Computed values

When N2 Si1 Zn1 [P3m1] (ε_[0001] = +2%, uniaxial) is calculated with PBEsol, the V/N is 10.6 Å³/atom.
When Ge1 Ta1 [Cmmm] is calculated with PBEsol, the V/N is 18.9 Å³/atom.
We ran r2SCAN+SOC on Mg1 Pb4 Se2 Te3 [I-4m2] and found that its V/N is 39.9 Å³/atom.
We ran PW91 on Li1 Mg1 Pt4 [P-6] (ε_biax = +3.6% in the (0001) plane) and found that its V/N is 16.0 Å³/atom.
When C1 Ge3 Si2 Sn2 [R3m] (pressurized to 3 GPa) is calculated with r2SCAN, the V/N is 21.2 Å³/atom.
We ran PW91 on Ca1 Ga2 Zn2 [P4/nmm] and found that its V/N is 19.5 Å³/atom.
We ran PBEsol on IrCo3 [P-6m2] (+2% biaxial strain in the (0001) plane) and found that its V/N is 11.9 Å³/atom.
When Co2 K2 Nb4 O13 [C2/m] is calculated with PBE+U, the V/N is 14.4 Å³/atom.
We ran PBE on Ga1 Li2 Sb1 Zn2 [Pm] and found that its V/N is 18.6 Å³/atom.
When rock-salt TlBr [Fm-3m] is calculated with PET-OMAD-S (machine-learned potential), the V/N is 35.2 Å³/atom. Experiment gives TlBr (Pm-3m) a volume of 31.52 Å³/atom (diffraction).
When Lu1 Nb1 O4 [P-4m2] is calculated with PBEsol, the V/N is 10.8 Å³/atom.
We ran LDA on Al1 As1 In1 P1 [R3m] and found that its V/N is 23.6 Å³/atom.
When C2 Ta1 Ti3 [P63/mmc] is calculated with r2SCAN, the V/N is 13.0 Å³/atom.
We ran non-SCC DFTB (tight binding) on α-quartz SiO2 and found that its V/N is 12.3 Å³/atom. Experimentally, it has a volume of 12.58 Å³/atom (298 K, diffraction).
When TiAl3N4 [P-43m] is calculated with rVV10, the V/N is 11.3 Å³/atom.
We ran PBE on Ge1 Ni1 Pt1 Si1 [Pm] (ε_[010] = -0.75%, uniaxial) and found that its V/N is 14.2 Å³/atom.
We ran PBEsol on Mo2 N4 W1 Zr1 [P2/m] (ε_biax = -2% in the (010) plane) and found that its V/N is 10.1 Å³/atom.
We ran PBE on Cs1 I3 Mn1 [P63/mmc] and found that its V/N is 42.4 Å³/atom. Experiment gives it a volume of 40.42 Å³/atom (diffraction).
We ran MACE-MPA-0 (machine-learned potential) on ordered Mg0.5Zn0.5O [R-3m] (ε_biax = -3% in the (0001) plane) and found that its V/N is 9.5 Å³/atom.
When Cu5 Ge2 [R-3m] (ε_biax = -2.4% in the (0001) plane) is calculated with PET-MAD-S 1.6 (machine-learned potential), the V/N is 13.0 Å³/atom.
When beta-pyrochlore CsOs2O6 (pressurized to 12 GPa) is calculated with r2SCAN, the V/N is 13.5 Å³/atom.
When Cd2ZnS3 [C2] (+1% biaxial strain in the (001) plane) is calculated with PBEsol, the V/N is 22.8 Å³/atom.
We ran PBEsol on CsCl-type AuZn and found that its V/N is 15.3 Å³/atom. When it is measured, the volume is 16.23 Å³/atom (diffraction).
When Mg3CdZn4S8 [Pm] is calculated with MACE-MPA-0 (machine-learned potential), the V/N is 22.0 Å³/atom.